{"compound": "Rb2Be2Si2O7", "space_group": "Pnn2", "method": "DFT (r2SCAN)", "high-frequency dielectric constant": 2.40, "lowest zone-center optical phonon frequency [cm⁻¹]": 27, "maximum zone-center phonon frequency with LO-TO splitting [cm⁻¹]": 1195, "average frequency ω_avg of the polar lattice vibrations [cm⁻¹]": 109}
{"compound": "F3 Ge1", "space_group": "No. 14", "method": "DD-r²SCANH with spin-orbit coupling", "lowest direct band-to-band transition energy minus band gap in DD-r2SCANH [eV]": 0.00}
{"compound": "zircon-type ScVO4", "space_group": "I41/amd", "method": "DFT (PBEsol)", "remark": "without LO-TO splitting", "highest phonon wavenumber at q = 0 (without LO–TO splitting) [cm⁻¹]": 923, "lab value": "highest zone-centre phonon 914.2 cm⁻¹ (powder, Raman)"}
{"compound": "Si2ClF3", "space_group": "Cm", "method": "r²SCAN+rVV10", "heat of formation [eV atom⁻¹]": -2.25}
{"compound": "Br1 N1 Th1", "space_group": "No. 129", "method": "DFT (r2SCAN)", "high-frequency dielectric constant": 5.80}
{"compound": "Be1 N2 Sr2", "space_group": "No. 139", "system": "temperature: 300, doping: 20", "method": "DFT (r2SCAN)", "complexity factor (n-type, 10²⁰ carriers/cm³, 300 K)": 0.9, "ratio of the maximum n-type power factor along the best axis to the worst-axis power factor at the same carrier concentration and 300 K": 1.9, "Fermi surface complexity factor at 300 K for a hole concentration of 10²⁰ cm⁻³": 2.8, "p-type PF_best/PF_worst at 300 K and the optimal doping for the best axis": 237.5}
{"compound": "NdLuO2Br2", "space_group": "P4mm", "system": "temperature: 300", "method": "r²SCAN+rVV10", "κ_lat along the highest-conductivity axis (T = 300 K, r2SCAN+rVV10) [W/m·K]": 4.8, "directionally averaged lattice thermal conductivity κl at 300 K for a monoisotopic composition (Peierls–Boltzmann equation, r2SCAN) [W/m·K]": 3.44, "four-phonon contribution to the total scattering rate of heat-carrying phonons at 300 K (BTE, r2SCAN) [%]": 15, "thermal-conductivity-weighted median phonon mean free path at 300 K from r2SCAN BTE calculations [nm]": 5.5}
{"compound": "C1 Fe1 N2", "space_group": "No. 194", "method": "DFT (r2SCAN)", "calculated density [g/cc]": 3.90, "cohesive energy [eV atom⁻¹]": 5.42}
{"compound": "P1 Ru1 Se1", "space_group": "No. 14", "method": "hybrid DFT (HSE06)", "computed smallest valence-to-conduction band separation at the same k-point [eV]": 2.18}
{"compound": "Ni2 P1", "space_group": "No. 189", "method": "DFT (r2SCAN)", "current spin polarization (I_maj − I_min)/(I_maj + I_min) [%]": 0.0, "minimum directional plasma frequency [eV]": 3.53, "largest plasma energy ħω_p along any direction [eV]": 3.88, "product of bulk resistivity and electron mean free path [10⁻¹⁶ Ω m²]": 12.3, "ρλ along the best axis [10⁻¹⁶ Ω m²]": 11.8, "ρλ along the worst axis [10⁻¹⁶ Ω m²]": 13.4}
{"compound": "URe3C", "space_group": "Pm-3m", "method": "DFT (r2SCAN)", "heat of formation [eV atom⁻¹]": -0.02}
{"compound": "Ca3 Cl6 P2 Sr3", "space_group": "No. 199", "method": "hybrid DFT (HSE06)", "computed E_gap [eV]": 2.64}